Q: What does r2SCAN+rVV10 give for ordered Cs0.25Rb0.75I in Cmmm?
A: The volume is 50.7 Å^3/atom.

Task: estimate the r2SCAN+U+rVV10 result for RbPb2VCl8 in P2/m.
Answer: volume 29.5 Å^3/atom

Task: estimate the r2SCAN result for TbNiGa4 in Cmcm.
Answer: volume 16.8 Å^3/atom

Task: estimate the r2SCAN+U result for Fe10O11F9 in P1.
Answer: volume 10.9 Å^3/atom

Task: estimate the r2SCAN result for La4RhAl in F-43m.
Answer: volume 29.3 Å^3/atom

Task: estimate the r2SCAN result for LaPt10Bi in Pmmm.
Answer: volume 18.5 Å^3/atom

Q: What does r2SCAN+U give for BaLaCuCmO5 in Cmmm?
A: The volume is 14.8 Å^3/atom.

Task: estimate the r2SCAN result for Y6Sc2Ag in P42/mnm.
Answer: volume 29.6 Å^3/atom

Task: estimate the r2SCAN result for Ti2PdAl8 in P4/mmm.
Answer: volume 16.0 Å^3/atom

Task: estimate the r2SCAN result for ordered Sr0.75Ca0.25O in Cmmm.
Answer: volume 16.3 Å^3/atom

Task: estimate the r2SCAN+rVV10 result for KAgSbSe3 in P21/m.
Answer: volume 27.2 Å^3/atom

Q: What does r2SCAN+rVV10 give for Fr4ZnBi2 in C2221?
A: The volume is 50.8 Å^3/atom.

Q: What does r2SCAN give for La2Ni3RuAs4 in P-4m2?
A: The volume is 17.4 Å^3/atom.

Q: What does r2SCAN give for VNi15Sb4 in P4/mmm?
A: The volume is 12.2 Å^3/atom.

Q: What does r2SCAN+rVV10 give for GaPSe3S in P1?
A: The volume is 24.9 Å^3/atom.

Task: estimate the r2SCAN result for MnPt7Ge2 in I4/mmm.
Answer: volume 16.0 Å^3/atom

Q: What does r2SCAN give for AgMo2SbO8 in I-4?
A: The volume is 12.9 Å^3/atom.

Task: estimate the r2SCAN result for ZrMn4Al in F-43m.
Answer: volume 14.8 Å^3/atom

Task: estimate the r2SCAN result for CaBi3Ru4O14 in C2.
Answer: volume 12.4 Å^3/atom

Q: What does r2SCAN+rVV10 give for LiRhCl4 in P2/m?
A: The volume is 20.0 Å^3/atom.

Q: What does r2SCAN give for Ca5Zn2In in I4/mcm?
A: The volume is 30.4 Å^3/atom.

Task: estimate the r2SCAN result for BiGaV2O8 in P-3m1.
Answer: volume 13.8 Å^3/atom

Task: estimate the r2SCAN result for YHfRh in C2/m.
Answer: volume 22.4 Å^3/atom

Q: What does r2SCAN+rVV10 give for Fe(C3H6O)2(SCN)2 in P-1?
A: The volume is 11.0 Å^3/atom.
Measurements on it find a volume of 11.61 Å³/atom (100 K, diffraction).

Task: estimate the r2SCAN+rVV10 result for ordered Rb2Sn0.5Ge0.5Te3 in P1.
Answer: volume 41.6 Å^3/atom

Q: What does r2SCAN give for TiNb2Mn3 in P4/mmm?
A: The volume is 13.8 Å^3/atom.

Task: estimate the r2SCAN+U result for In3UI2Cl6 in C2/m.
Answer: volume 34.2 Å^3/atom

Q: What does r2SCAN give for Na2Cu3Ge4O12 in P-1?
A: The volume is 12.2 Å^3/atom.
In experiments on it, the volume is 12.12 Å³/atom (298 K, diffraction).

Q: What does r2SCAN give for ordered Hf0.5Zr0.5AsSe in Imm2?
A: The volume is 20.4 Å^3/atom.

Q: What does r2SCAN give for RuPdPt2 in P4/mmm?
A: The volume is 14.7 Å^3/atom.

Task: estimate the r2SCAN result for Dy6IrO12 in R-3.
Answer: volume 13.4 Å^3/atom

Q: What does r2SCAN+rVV10 give for BaAcSbTe in R3m?
A: The volume is 41.1 Å^3/atom.